Compound, Symmetry, Case, Theory, Result, experiment
marcasite-type RuAs2, -, (010) surface plane, r2SCAN+rVV10, E_surf 1.7 J m⁻², -
SrAl2S4, I-42d, -, hybrid DFT (HSE06), calculated direct band gap 3.52 eV, -
cesium platinum silicide (CsPt2Si2), No. 139, "(001) surface plane, another termination", DFT (r2SCAN), E_surf 0.6 J m⁻², -
ThOCl, No. 166, -, r2SCAN+rVV10, ΔEf -3.2 eV/atom, -
"Pt3Au/Ru(0001) (ε = −1%, T = 300 °C, p = 10000 Pa)", -, -, RPBE, E_exch with layer 2 (minimum) 1.13 eV; activation energy for O + H 0.77 eV; ΔE‡(OH + H) 0.29 eV, -
calcium iodide (CaI2), No. 164, -, rev-vdW-DF2, V/N 40 Å³ per atom, -
LuOF, No. 166, -, r2SCAN+D4, calculated bandgap energy 5.2 eV, -
HfTaSe4, C2/m, -, r2SCAN+rVV10, net spin moment 0.0 μB per atom, -
{Ca6Tb6}[Al4Zr4](Al10Si2)O48:Ce, -, -, ΔSCF with PBEsol, photon energy of the emitted light 2.645 eV, -
vacancy-ordered double perovskite SnCs2Cl6, No. 225, -, r2SCAN+rVV10, V/N 30 Å³ per atom, volume = 30.97 Å³/atom (diffraction)
γ-TaON, -, -, r2SCAN+rVV10, calculated bandgap energy 2.6 eV, "band gap = 2.03 eV (powder, optical)"
Pb2TlO2Br3, No. 12, -, optB86b-vdW, V/N 25 Å³ per atom, -
HgAsO3, No. 162, -, r2SCAN+rVV10, calculated bandgap energy 1.9 eV, -
BeCa2Si2O7, No. 113, -, DFT (r2SCAN), elongation of the Wulff polyhedron 1; equilibrium crystal shape (ECS) flatness 1; percentage area of the main crystallographic form in the equilibrium habit 62 %; average surface energy of the equilibrium crystal shape 1.25 J m⁻²; formation energy ΔEf for a 5 nm crystallite -3.124 eV/atom; particle sphericity from the Wulff construction 0.94, -
indium aluminum sulfide (InAlS3), No. 62, -, r2SCAN+rVV10, ΔEf -1.0 eV/atom, -
Mg2Rh2Al, P4/mmm, -, DFT (r2SCAN), V/N 15 Å³ per atom, -
DyNiB4, Pbam, -, DFT (r2SCAN), V/N 10 Å³ per atom, -
Sc2Ni2Pb, Cmmm, -, DFT (r2SCAN), net spin moment 0.0 μB per atom, -
scandium arsenide (ScAs), No. 194, -, r2SCAN+rVV10, V/N 25 Å³ per atom, ScAs (Fm-3m): volume = 20.39 Å³/atom (diffraction)
holmium nickel silicide (HoNi2Si2), No. 139, -, DFT (r2SCAN), volumetric mass density 7.70 g/cm³; energy relative to the most stable decomposition products -57 meV per atom; density of states at the Fermi level 0.60 per eV per atom, -
Lu2Ba3O5Se, No. 123, -, DFT (r2SCAN), net spin moment 0.0 μB per atom, -
CsSn2Br5, I4/mcm, -, r2SCAN+rVV10, V/N 34 Å³ per atom, volume = 34.36 Å³/atom (diffraction)
"Cu: the Cu(111) surface with 3 O and 3 H added, structure 75ffc4", -, -, DFT (r2SCAN), E − E_initial -0.12 eV, -
intermetallic LaNi4Cd, No. 51, H interstitial, DFT (r2SCAN), H–host binding energy for a single guest atom 0.36 eV; lattice volume expansion due to a single hydrogen interstitial 3.7 Å^3; change in the cell's net magnetic moment due to a single hydrogen interstitial 0.00 Bohr magnetons, -